Simulation summary

orthorhombic VO (Pbcm) by r2SCAN+U => formation energy -2.1 eV per atom [expt.: VO (face-centred cubic, Fm-3m): formation enthalpy -431.8 kJ/mol (298 K)]
double perovskite MnZnGd<sub>2</sub>O<sub>6</sub> by PBE => volume 12 Å³ per atom
MAB phase AlMn<sub>2</sub>B<sub>2</sub> by r2SCAN => shear modulus 140 GPa, Young's modulus 313 GPa [expt.: shear modulus 102 GPa (with 9 to 12 vol% of impurity phases, at 300 K, by resonant ultrasound spectroscopy, on a polycrystal), Young's modulus 243 GPa (with 9 to 12 vol% of impurity phases, at 300 K, by resonant ultrasound spectroscopy, on a polycrystal)]
rhombohedral Fe<sub>2</sub>YO<sub>4</sub> (R-3m) by r2SCAN+U => volume 13 Å³ per atom
orthorhombic NiYSi<sub>2</sub> (Cmcm) by r2SCAN => volume 16 Å³ per atom
TmCrTeO6 (P-31c) by HSE06 (remark: 4f levels left out) => narrowing of the HSE06 gap on aligning the spins 0.18 eV, HSE06 gap with parallel spins 4.30 eV
rhombohedral CaSrLi<sub>2</sub>H<sub>6</sub> (R32) by a fit to the RPA's screening (on r2SCAN's bands) => inverse range of the screening 1.25 Å⁻¹
Mn3O2(SO4)2 (P-1) by r2SCAN => formation energy -1.7 eV per atom